Calculated properties

* hexagonal In1 K2 O4 Sc1 [P6̄m2, #187], biaxially strained by +2% in the (0001) plane: HSE06 average volume per atom 14.6 Å³/atom
* Cd2Zn3Ga3 [R32]: HSE06 average volume per atom 18.6 Å³/atom
* tetragonal Cu3 Ge1 Te4 [I4̄2m, #121]: r2SCAN average volume per atom 26.2 Å³/atom
* cubic As6 Cu4 N12 O1 [I4̄3m, #217], P = 3 GPa: PET-OMat-S (machine-learned potential) average volume per atom 12.9 Å³/atom
* orthorhombic As2 O10 P1 Ta1 [Fmmm, #69], P = 8 GPa: LDA average volume per atom 9.4 Å³/atom
* rhombohedral Nb1 Pt1 Sn1 Te6 [R3, #146], biaxially strained by -1% in the (0001) plane: r²SCAN+rVV10 average volume per atom 29.0 Å³/atom
* cubic As1 Rh1 Sr1 [P2₁3, #198]: PBEsol average volume per atom 22.8 Å³/atom
* hexagonal Co1 Ge1 Ni1 [P6₃/mmc, #194]: SevenNet-l3i5 (machine-learned potential) average volume per atom 11.7 Å³/atom
* tetragonal Cr1 F2 Sn2 Te2 [P4̄m2, #115], biaxially strained by +4.5% in the (001) plane: PBEsol (remark: not the ground state) average volume per atom 22.7 Å³/atom
* triclinic C₁₂H₁₂Br₂Cl₂AuN₂ [P1̄, #2], uniaxially strained by +1.2% along [100]: r²SCAN+rVV10 average volume per atom 12.2 Å³/atom
* tetragonal Cu2 Nb5 [I4/mmm, #139]: MACE-MPA-0 (machine-learned potential) average volume per atom 16.6 Å³/atom
* monoclinic Hf2 In2 O7 [C2/m, #12]: r2SCAN average volume per atom 15.0 Å³/atom
* orthorhombic Mn2 Sn1 W3 [Cmmm, #65]: PBEsol average volume per atom 14.7 Å³/atom
* rhombohedral F6 K2 Sc1 Tl1 [R3, #146]: PBEsol average volume per atom 17.9 Å³/atom
* monoclinic ordered Mn₈Si₀.₅Ge₀.₅ [C2/m, #12]: r2SCAN average volume per atom 10.7 Å³/atom
* cubic Cr3 Sn1 [Pm3̄n, #223]: r2SCAN average volume per atom 13.5 Å³/atom
* C18H8N4O2 [C2/m], -2% uniaxial strain along [100]: r²SCAN+D3(BJ)-ATM average volume per atom 9.6 Å³/atom; vs lab value: unstrained C18H8N4O2 (C2/m): volume 10.04 Å³/atom (296 K, diffraction)
* NbCu2 [I4/mmm]: HSE06 average volume per atom 13.9 Å³/atom
* trigonal Cs1 F6 Li1 Zr1 [P312, #149], biaxially strained by +1.5% in the (0001) plane: PET-MAD-S 1.6 (machine-learned potential) average volume per atom 18.8 Å³/atom
* Mn4CoIr3 [I4/mmm]: r2SCAN average volume per atom 13.4 Å³/atom
* hexagonal Ca1 Se1 [P6₃/mmc, #194]: PBEsol average volume per atom 25.7 Å³/atom
* ScB4N5 [I-4]: r2SCAN average volume per atom 7.2 Å³/atom
* orthorhombic Ge1 S1 Se1 [I2₁2₁2₁, #24]: PBEsol average volume per atom 25.1 Å³/atom
* orthorhombic Ge2 Hg1 Se4 Sn1 [Cmmm, #65]: r2SCAN average volume per atom 23.9 Å³/atom